With DFT (PBEsol), we obtain for the (311) L12 PtNi$_{3}$ surface (slab thickness = 4.3 Å) a nearest-neighbor distance averaged over all atoms of 2.390 Å, a z$_{max}$ − z$_{min}$ of the slab's atomic positions of 3.309 Å and a shortest nearest-neighbor distance of 2.365 Å.
With r2SCAN meta-GGA, we obtain for the (100) dihafnium silicide surface (I4/mcm, #140) (slab thickness = 6.5 Å) an E$_{vac}$ − E$_{F}$ of 2.87 eV.
Calculations on ordered ScTe$_{0.5}$Se$_{0.5}$ (P4/mmm, #123) with PET-OMat-S (machine-learned potential) yield an energy of mixing ΔE$_{mix}$ (reference states: ScSe and ScTe, both in space group Fm$\bar{3}$m) of 56.67 meV per atom.
With AM05, we obtain for Cu$_{2}$SnSSe$_{2}$ (Cm, #8) a calculated energy separation between the highest filled and lowest empty states of 0.041 eV.
Calculations on neutral antisite Ga on the Cu sublattice in barium copper gallium selenide BaCu$_{2}$GaSe$_{4}$ (I$\bar{4}$2m, #121) (32 atoms per supercell) with r2SCAN+D3(BJ)-ATM yield a density of states within about 0.4 eV of the Fermi energy of 0.246 states/eV per atom.
With DFT-LDA, we obtain for Zr$_{2}$SiGeO$_{8}$ (I$\bar{4}$m2, #119) an average volume per atom of 11.1 Å3/atom.
Calculations on the (010) InGaBP$_{3}$ surface (Cm, #8) (slab thickness = 3.7 Å) with HSE06 hybrid DFT yield a calculated smallest valence-to-conduction band gap at the same k-point of 2.539 eV.
Calculations on the lead tin telluride Pb$_{4}$SnTe$_{5}$ (Immm, #71) with HSE06 hybrid DFT yield a calculated largest gap near E$_{F}$ of 0.898 eV and a calculated energy separation between the highest filled and lowest empty states of 0.898 eV. Experimentally, Pb0.8Sn0.2Te (alloy, Fm-3m) has a band gap of 0.21 eV (300 K, p-type, electrolyte contact, near-surface region, capacitance-voltage extrapolation).
With SevenNet-0+D3(BJ) (machine-learned potential), we obtain for In on the Al site in AgAlSe$_{2}$O$_{8}$ (C2/m, #12) (1-in-4 replacement) a substitutional energy of 3.66 eV.
With rVV10, we obtain for CdSn7O8 (Amm2) a calculated largest gap near E$_{F}$ of 0.252 eV and a calculated energy separation between the highest filled and lowest empty states of 0.252 eV.
Calculations on W on the Ta site in Ta$_{4}$CuTe$_{4}$Se$_{4}$ (I$\bar{4}$m2, #119) (1-in-8 replacement) with HSE06 hybrid DFT yield a substitutional energy of 0.63 eV.
Calculations on B on the Ga site in wurtzite gallium(III) phosphide (P6$_{3}$mc, #186) (1-in-18 replacement) with r2SCAN+rVV10 yield a calculated largest gap near E$_{F}$ of 1.549 eV and a calculated energy separation between the highest filled and lowest empty states of 1.549 eV. In the lab, GaP (P63mc) shows a band gap of 2.19 eV (nanostructure, film, 10 K, photoluminescence excitation).